Computed values

CdHgZnTe3 in Imm2, +3% biaxial strain in the (001) plane | CHGNet 0.3.0 (machine-learned potential) | V/N: 34.3 Å³/atom
Ag₂PdAl in No. 216 | vdW-DF | density of electronic states g(E) within roughly 0.2 eV on either side of the Fermi level: 0.340 states/eV per atom | ⟨vF⟩: 11.15 10⁵ m/s
monoclinic dilithium sulfate, -2% uniaxial strain along [010] | PBE | V/N: 12.1 Å³/atom; vs measured: unstrained Li2SO4 (P21/c): volume = 11.70 Å³/atom (diffraction)
Cu₂CdSnO₄ in No. 164, at 4 GPa | PBEsol | relative volume change: -3.739 %
HfMoN2 in P-6m2 | PBEsol | V/N: 10.7 Å³/atom
InNaO in No. 93 | PBE | enthalpy of formation: -0.76 eV atom⁻¹
ScGaN2 in P3m1 | r²SCAN | V/N: 13.0 Å³/atom
orthorhombic barium lead oxide, +0.5% uniaxial strain along [100] | r²SCAN | CBM effective mass: 0.55 m_e